Calculated properties

| Formula | Symmetry | Case | experiment | Method | Result |
|---|---|---|---|---|---|
| Ba2CuNiGe6 | Amm2 | keeping the Ba2CuAgGe6 lattice | - | r2SCAN meta-GGA | mean distance to the nearest neighbour 2.688 Å; mean distance from the Ni site to its 5 nearest neighbours 2.468 Å |
| Sr2OTe | P4/nmm | - | - | DFT-LDA | formation energy -2.42 eV per atom |
| YScInGa | F-43m | - | - | r2SCAN meta-GGA | calculated band gap 0.00 eV |
| CuBiOTe | P4/nmm | - | - | WC | density of states within about 0.2 eV of the Fermi level 0.119 states/eV per atom |
| V3AlC2 | P63/mmc | - | - | r²SCAN+rVV10 | volume 10.8 Å³ per atom |
| VRuBi | F-43m | - | - | r2SCAN meta-GGA | lowest optical phonon at the zone centre (negative if imaginary) 168.7 cm⁻¹; birefringence (extraordinary less ordinary index) 0.000 |
| ScHfW4 | F-43m | - | - | r2SCAN meta-GGA | density 14.56 g/cm³; mean distance to the nearest neighbour 2.835 Å; lattice constant a 7.592 Å; mean distance from the Hf site to its 16 nearest neighbours 3.183 Å |
| Ba2LaBiO6 | Fm-3m | - | - | DFT (PBEsol) | bulk modulus 117 GPa |
| Rb2NaHgF6 | Fm-3m | keeping the Rb2NaZnF6 lattice | - | DFT (PBEsol) | lowest optical phonon at the zone centre (negative if imaginary) -55.84 cm⁻¹ |
| InTe | Fm-3m | - | volume = 29.22 Å³/atom (diffraction) | PET-OMAD-S (machine-learned potential) | volume 29.0 Å³ per atom |
| Au2S | Pn-3m | P = 4 GPa | - | QSGW | calculated band gap 3.79 eV |
| CdZn2S2Se | C222 | +1.5% isotropic strain within the (001) plane | - | PET-MAD-S 1.6 (machine-learned potential) | lowest optical phonon at the zone centre (negative if imaginary) 37.36 cm⁻¹ |